According to HSE, IrNiSn4 (space group P4/mmm) has a density of states within about 0.2 eV of the Fermi energy of 0.250 states/eV per atom.

According to r²SCAN, the (10-11) face of Pd2Ni2Zn3 (space group R-3m) (7.0 Å film) has a density of states within about 0.2 eV of the Fermi energy of 0.497 states/eV per atom.

At the DFT-LDA level, Ni2CuAl (space group I4/mmm) (remark: doubtful: it includes the strain energy of another functional's geometry) shows a formation energy from the elements of -0.42 eV/atom. Experimentally, Ni2CuAl (alloy, Pm-3m) has a formation enthalpy of -155.6 kJ/mol (high-temperature direct reaction calorimetry).

At the r²SCAN+rVV10 level, Ga substituting for Al in InAlTe3 (space group R3m) (1 in 7) (remark: doubtful: the cells may differ in a second way, such as a distortion that only some of them made, so their differences needn't come from the stated change) shows a doped-site bond distance d_avg, averaged over the 6 nearest neighbours of 3.233 Å.

According to r²SCAN+D3(BJ), the Hf_Y defect (site 2 of 2) in YHBrI (space group P-6m2) (1 in 8) has a substitutional energy of 3.35 eV.

At the r²SCAN level, the Se_i (q = 0) defect in NiAs-type MgSe (36-atom cell, Se-rich) shows an E_form of 2.49 eV.

At the HSE level, the (010) surface of CsRbIn2O2 (space group Cm) (5.3 Å film) (remark: doubtful: the cells may differ in a second way, such as a distortion that only some of them made, so their differences needn't come from the stated change) shows an electron affinity χ of 1.90 eV.

According to r²SCAN+SOC, the V_Ca (q = 0) defect in CaCuSn (space group P31m) (27-atom cell, from the pure elements) (remark: doubtful: it includes the strain energy of another functional's geometry) has an E_form of 2.51 eV.

According to PBEsol+D3(BJ), L12 TaRh3 has an average volume per atom of 13.9 Å³/atom. Experiment gives TaRh3 (Pm-3m) a volume of 14.38 Å³/atom (diffraction).

According to MGGAC, the Sb_Bi defect (next to 6 Hf) in Hf3ZrBi2P2 (space group P3m1) (25% Sb) has a density of states within about 0.4 eV of the Fermi energy of 0.289 states/eV per atom.

At the rev-vdW-DF2 level, As substituting for S (next to 2 Sc and 1 Ta) in ScTaS4 (space group P2/m) (1 in 16) shows a density of states within about 0.4 eV of the Fermi energy of 0.271 states/eV per atom.

According to r²SCAN, the (110) surface of SrGaP (space group Pnma) (7.7 Å film) has an average distance from each atom to its closest neighbor of 2.589 Å, a vertical distance between the film's topmost and bottommost nuclei of 7.040 Å and a minimum atomic pair distance r_min of 2.280 Å.